DFT results

Calculations on Ga7CCl12 (R-3) (at 8 GPa) with DFT (LDA) yield a V/N of 17.2 Å³/atom. Calculations on AlScGa₂O₆ (P1, triclinic) (+1% isotropic strain within the (100) plane) with PET-OMAD-S+D3(BJ) (machine-learned potential) yield a V/N of 10.7 Å³/atom. Calculations on face-centered cubic Zn with DFT-PBE yield a V/N of 15.1 Å³/atom. Experimentally, Zn (P63/mmc) has a volume of 15.21 Å³/atom (diffraction). Calculations on Li₂As₃ (C2/m, monoclinic) with DFT (LDA) (remark: doubtful) yield an electron band mass of 0.24 m₀. Calculations on GeSc₂Se₂Te₂ (I4̄m2, tetragonal) (external pressure of 1 GPa) with DFT-PBE yield a calculated energy band gap of 0.00 eV. Calculations on ordered In₀.₅Ga₀.₅S₀.₅Se₀.₅ (P3m1, trigonal) (+3% isotropic strain within the (0001) plane) with PBE+D3(BJ) yield an ε_⊥ (normal to the (0001) plane) of -1.857 %. Calculations on TiN (-1.5% axial strain in the [001] direction) with DFT-PBE yield a DOS within ~0.2 eV of E_F of 0.423 states/eV per atom, a Fermi velocity averaged over the Fermi surface of 7.013 10⁵ m/s, a strain energy E_s of 4.211 meV/atom and a uniaxial normal stress (compression negative) of -9.185 GPa. Calculations on In4Ga4SSe7 (Pm) with PBE+D3(BJ) yield a V/N of 26.5 Å³/atom. With PET-MAD-S 1.6 (machine-learned potential), we obtain for CsCl-type HgLi a G_Hill of 12.76 GPa, a VRH-averaged elastic modulus E of 34.22 GPa, a C11 of 42.47 GPa, a C12 of 32.68 GPa, a C44 of 23.69 GPa and a Poisson's ratio (Voigt–Reuss–Hill average) of 0.341. With PET-MAD-S 1.6 (machine-learned potential), we obtain for NbAs₂ (C2/m, monoclinic) (C2 before optimization) a V/N of 18.4 Å³/atom. In the lab, it shows a volume of 18.01 Å³/atom (295 K, diffraction). Calculations on W₂CrCN₂ (Amm2, orthorhombic) with DFT-r2SCAN yield a DOS within ~0.2 eV of E_F of 0.474 states/eV per atom. Calculations on AgLi₃ (Fm3̄m, cubic) with DFT-PBEsol yield a V/N of 16.4 Å³/atom.